DFT results

| crystal | symmetry | case | measured | functional | remark | result |
|---|---|---|---|---|---|---|
| Ag2HgGeSe3S | No. 1 | - | - | r²SCAN+rVV10, harmonic | - | min. optical phonon freq. at Γ (DFT-r2SCAN, neg. if imag.) 28 cm⁻¹; max. phonon frequency at q = 0 (r2SCAN, without NAC) 359 cm⁻¹; softest cell-doubling zone-boundary phonon in r2SCAN (imaginary frequencies given as negative) 23 cm⁻¹; wavenumber of the largest imaginary mode at the r²SCAN level (written as negative, 0 if absent) 0 cm⁻¹; phonon cutoff frequency from r2SCAN 375 cm⁻¹; first moment of the normalized r2SCAN phonon density of states 136 cm⁻¹ |
| Sr2AuSb | No. 225 | - | - | r²SCAN+rVV10 | the crystal is unstable | reaction energy for Sb(s) loss 1.62 eV per Sb atom |
| SrCuSn2 | Cmcm | - | volume 25.24 Å³/atom (diffraction) | r2SCAN | - | volume per atom 25.5 Å3/atom |
| InGaS3 | No. 36 | - | InGaS3 (P61): band gap 2.73 eV (imaging spectroscopic ellipsometry) | HSE06+D3 | - | theoretical minimum direct band gap 3.00 eV; density ρ 4.34 g/cm3; formation energy with respect to competing phases -10 meV per atom |
| LaBi2O4Br | No. 123 | - | - | HSE06 | - | theoretical bandgap energy 2.08 eV |
| BaCd4Ge3 | No. 123 | - | - | r2SCAN | - | volume per atom 24.4 Å3/atom |
| β-TeI | - | scheme: MBD, parts: chains | - | the tool for HSE06 with many-body dispersion | - | interchain binding energy (HSE06, no dispersion correction) -8 meV/Å |
| CaVSi2O6 | No. 15 | (110) facet | - | r²SCAN+U | - | VBM depth below vacuum 4.16 eV |
| NaGdCu2F8 | I422 | - | - | r²SCAN+U | the magnetic order is undecided | maximum magnetic moment on an individual atom 6.87 μ_B; saturation magnetization 0.39 T; E(lowest non-FM order) − E(FM) -2 meV per magnetic atom |
| KSc2F7 | Cmmm | - | - | HSE06 | - | theoretical minimum direct band gap 8.43 eV |
| Nb2TeSe2 | No. 11 | - | - | r2SCAN | - | formation energy per atom -0.87 eV atom⁻¹ |
| La5Mo4O16 | P1 | - | - | r²SCAN+U | - | density ρ 6.64 g/cm3; formation energy with respect to competing phases 19 meV per atom |
| B2 TiBe | - | - | - | r2SCAN | - | volume per atom 12.6 Å3/atom |
| Rh6Pb2B | No. 225 | - | - | r2SCAN | - | net magnetic moment μ 0.00 μB per atom |
| TlSe-type TlInTe2 | - | - | - | r²SCAN+rVV10 | - | density ρ 7.27 g/cm3; formation energy with respect to competing phases -78 meV per atom; energy of cohesion 2.98 eV atom⁻¹ |
| clinokurchatovite (CaMgB2O5) | - | - | - | r2SCAN | - | net magnetic moment μ 0.00 μB per atom |